Calculated properties

tetragonal CdTiN₂ (I-42d), same cell size and shape as ZnTiN₂
functional: DFT-r2SCAN
hole effective mass (harmonic mean over directions): 0.752 m_0

C8H8BrNO2 (P21)
functional: rVV10
remark: without LO-TO splitting
highest optical phonon frequency at Γ: 3495 1/cm

hexagonal Ti₄PbC₂Se (P-6m2)
functional: PET-OMat-S (machine-learned potential)
E_form: -0.85 eV/atom

triclinic C₁₀H₇As₃ (P-1)
functional: optB88-vdW
remark: doubtful: it includes the strain energy of another functional's geometry
E_form: 0.32 eV/atom

tetragonal Zr₈Ru₃Pd (P4/mmm)
functional: DFT-r2SCAN
remark: without LO-TO splitting
highest optical phonon frequency at Γ: 242 1/cm

orthorhombic Ru₃Pt₅ (Cmmm)
functional: DFT-r2SCAN
density: 18.13 g cm⁻³
avg. NN distance rNN: 2.713 Å
lattice constant a: 7.754 Å
length of lattice vector b: 7.812 Å
unit-cell parameter c: 3.866 Å
average of the 12 shortest interatomic distances from the Pt site: 2.750 Å

trigonal V₆Pb₂O (P-3m1)
functional: PET-MAD-S 1.6 (machine-learned potential)
remark: without LO-TO splitting
highest optical phonon frequency at Γ: 510 1/cm

orthorhombic CoPt₃Ni₄ (Imm2)
functional: DFT-PBEsol
average volume per atom: 12.3 Å³/atom

Ta8Co (I4/mmm)
functional: r2SCAN+rVV10
calculated band-gap energy: 0.00 eV

orthorhombic LaCuAg₃Si₂ (Amm2)
functional: N12
calculated band-gap energy: 0.00 eV

monoclinic Be₂Zn₂TeS₃ (Cm)
functional: DFT-PBEsol
hole effective mass (harmonic mean over directions): 0.337 m_0

AgPd2Zn (Fm-3m)
functional: MACE-MPA-0 (machine-learned potential)
E_form: -0.29 eV/atom

hexagonal chromium mononitride (P6₃/mmc), ε_[1-100] = -2%, uniaxial
functional: MACE-MPA-0 (machine-learned potential)
average volume per atom: 8.0 Å³/atom
experiment: unstrained CrN (Fm-3m): volume = 8.92 Å³/atom (diffraction)

monoclinic Zr₃In₂S₆ (C2/m), (010) in-plane biaxial strain of -2.25%
functional: MVS
DOS near EF (about ±0.4 eV): 0.368 states/eV per atom

monoclinic CaCuO₂ (P2₁/m)
functional: DFT-r2SCAN
average volume per atom: 12.4 Å³/atom

monoclinic C₁₄H₂₄N₂NiO₁₅P₄ (C2/c), at 1.5 GPa
functional: DFT (LDA)
magnetic moment per atom: 0.03 μB/atom

rhombohedral La₄Ti₃O₁₂ (R-3), (11-20) in-plane biaxial strain of -1%
functional: PET-MAD-S 1.6+D3(BJ) (machine-learned potential)
average volume per atom: 12.0 Å³/atom
experiment: unstrained La4Ti3O12 (R-3): volume = 12.33 Å³/atom (diffraction)

trigonal Li₇Ni₂ (P-31m)
functional: DFT (LDA)
remark: doubtful: it includes the strain energy of another functional's geometry
E_form: 0.10 eV/atom

trigonal Ta₂WS₄Se₂ (P3m1)
functional: vdW-DF3-opt2
average volume per atom: 20.2 Å³/atom

rhombohedral In₄AlN₄Sb (R3m)
functional: TASK
DOS near EF (about ±0.2 eV): 0.119 states/eV per atom

hexagonal Mn₄AuC₂As (P-6m2)
functional: DFT-HSE06
magnetic moment per atom: 1.78 μB/atom

tetragonal Zr₃Rh₄Ni (P4/mmm)
functional: MS1
remark: doubtful: the average over energy may be far from the value at the Fermi level itself, and can even change the other way
DOS near EF (about ±0.2 eV): 0.549 states/eV per atom

tetragonal Ti₄CoNi₃Ge₄ (I-42m)
functional: PET-OMat-S (machine-learned potential)
E_form: -0.59 eV/atom

ScMn2In4 (I4/mmm)
functional: DFT-HSE06
DOS near EF (about ±0.2 eV): 0.441 states/eV per atom
spin polarization ratio near the Fermi energy: -4.43 %
maximum site-projected spin moment: 4.348 μB

cubic Mo₄GaTe₄Se₄ (F-43m), (001) in-plane biaxial strain of +1.5%
functional: TM
DOS near EF (about ±0.4 eV): 0.517 states/eV per atom

hexagonal YPt₂Al (P6₃/mmc)
functional: MS-PBEl
average volume per atom: 18.6 Å³/atom

trigonal Sc₃PtZn₂ (P-3m1)
functional: DFT (LDA)
calculated band-gap energy: 0.00 eV

hexagonal Lu₂CN₂O₂ (P6₃/mmc), same cell size and shape as In₂CN₂O₂
functional: SCAN
effective mass of electrons: 0.65 m_0

orthorhombic Zr₃TaAu₈ (Immm)
functional: DFT-r2SCAN
E_form: -0.45 eV/atom

CaAg2Si2 (I4/mmm), +2.4% biaxial strain in the (100) plane
functional: DFT-HSE06
DOS near EF (about ±0.2 eV): 0.256 states/eV per atom
strain energy: 10.76 meV per atom
average in-plane normal stress (+ tensile, − compressive): 3.500 GPa

trigonal TlPtAsO₆ (P312)
functional: HSE12
calculated band-gap energy: 2.10 eV

Au2SiO3 (P21/m)
functional: r2SCAN+D3(BJ)
effective mass of electrons: 1.20 m_0